| crystal | space group | case | theory | remark | result | experiment |
|---|---|---|---|---|---|---|
| Mn3Al2B2 | Cmmm | spins alternating (100) planes | HSE06 hybrid DFT | doubtful: it includes the strain energy of another functional's geometry | E − EFM (FM-initialized reference) 19.56 meV per Mn atom | - |
| CoAu3C6N6 | No. 162 | - | DFT-LDA | - | conduction-band effective mass 1.51 m₀ | - |
| L10 iron palladium | - | spin-parallel state | SCAN+rVV10 | - | V/N 13.4 A^3/atom | - |
| Ag2CdSnSe4 | Ama2 | - | r2SCAN meta-GGA | - | electronic DOS in a window of about ±0.4 eV centered on the Fermi energy 0.317 states/eV per atom; energy relative to the ordered I-42m structure 88.18 meV/atom | - |
| θ-alumina | - | +2.25% [100]/[010] shear strain | WC | doubtful: the differences between the cells may be largely numerical noise or rounding | conduction-band effective mass 0.38 m₀ | - |
| Ga7AlAs2Sb6 | Pm | +2.4% biaxial strain in the (001) plane, other dimensions held | DFT (PBEsol) | - | total energy per atom referenced to zero strain 10.86 meV/atom; average in-plane stress (σxx + σyy)/2 (tensile > 0) 2.651 GPa | - |
| Ti2InSi | P4/mmm | on the lattice of Ti2InGa | PET-OMAD-S (machine-learned potential) | - | bulk elastic modulus 102 GPa | - |
| Sr3Cu2Fe2O5S2 | No. 139 | +2% biaxial strain parallel to (001) | DFT (PBEsol) | - | V/N 14.0 A^3/atom | - |
| TiS2 | P63mc | - | DFT-LDA | - | bulk elastic modulus 51 GPa | TiS2 (P-3m1): bulk modulus 45.9 GPa (by x-ray diffraction under pressure) |
| Rb2LiCrI6 (rubidium lithium chromium iodide) | No. 164 | -2.25% biaxial strain parallel to (0001) | M06-2X | - | total magnetic moment per atom 0.30 μB/atom | - |
| α-tin selenide | No. 62 | uniaxially strained by +0.75% along [001] | r2SCAN+rVV10 | - | maximum distance from Se to its first-shell neighbors 2.772 Å; mean strain normal to the load axis -0.246 % | - |
| BaAsO3 | Fm-3m | - | MACE-MPA-0 (machine-learned potential) | without LO-TO splitting | highest-frequency Γ mode without LO–TO splitting 517 cm^-1 | - |
| MnP-type zirconium monotelluride | - | under 2 GPa pressure | HSE12s | - | calculated band gap Eg 0.00 eV | - |
| Zn2SbTi3O8 | R-3m | - | PET-OMat-S (machine-learned potential) | without LO-TO splitting | highest-frequency Γ mode without LO–TO splitting 562 cm^-1 | - |
| HfSi5N8 | I-4 | - | DFT (PBEsol) | doubtful: the cell is unstable against strain in DFT | stiffness matrix element C11 135.4 GPa; stiffness matrix element C12 402.7 GPa; stiffness matrix element C13 184.2 GPa; stiffness matrix element C33 256.1 GPa; stiffness matrix element C44 117.2 GPa | - |
| intermetallic Ca2PtSn | No. 36 | - | MACE-MPA-0 (machine-learned potential) | without LO-TO splitting | highest-frequency Γ mode without LO–TO splitting 201 cm^-1 | - |
| ordered Ge0.875Si0.125 | No. 115 | +2% axial strain along [100] at fixed cross-section | DFT (PBEsol) | without LO-TO splitting | highest-frequency Γ mode without LO–TO splitting 377 cm^-1 | - |
| ScCd2TaO6 (scandium cadmium tantalum oxide) | No. 123 | - | r2SCAN meta-GGA | - | heat of formation -2.35 eV/atom | - |
| Sc3Cu4Si4 (scandium copper silicide) | No. 71 | - | DFT (PBEsol) | - | heat of formation -0.68 eV/atom | - |
| TlScF6 (thallium scandium fluoride) | No. 148 | - | DFT (PBEsol) | - | Voigt–Reuss–Hill shear modulus 16.32 GPa; polycrystalline Young's modulus (Hill) 32.62 GPa; stiffness matrix element C11 29.60 GPa; stiffness matrix element C12 -12.92 GPa; stiffness matrix element C13 11.20 GPa | - |
| GaS2 | P-1 | - | r2SCAN+D3(BJ) | - | bulk elastic modulus 26 GPa | - |
| CuInCr4Se8 | F-43m | spins tetrahedral | DFT (PBEsol) | - | maximum local spin moment 2.786 μ_B; magnetic energy difference ΔE vs. the FM-start calculation 33.49 meV per Cr atom | - |
| Zr4GeCdC2 | No. 187 | - | r2SCAN meta-GGA | - | V/N 17.5 A^3/atom | - |
| orthorhombic strontium zirconate | No. 62 | uniaxially strained by -1.2% along [100] | DFT (PBEsol) | - | V/N 13.6 A^3/atom | unstrained SrZrO3 (Pnma): volume 13.79 Å³/atom (diffraction) |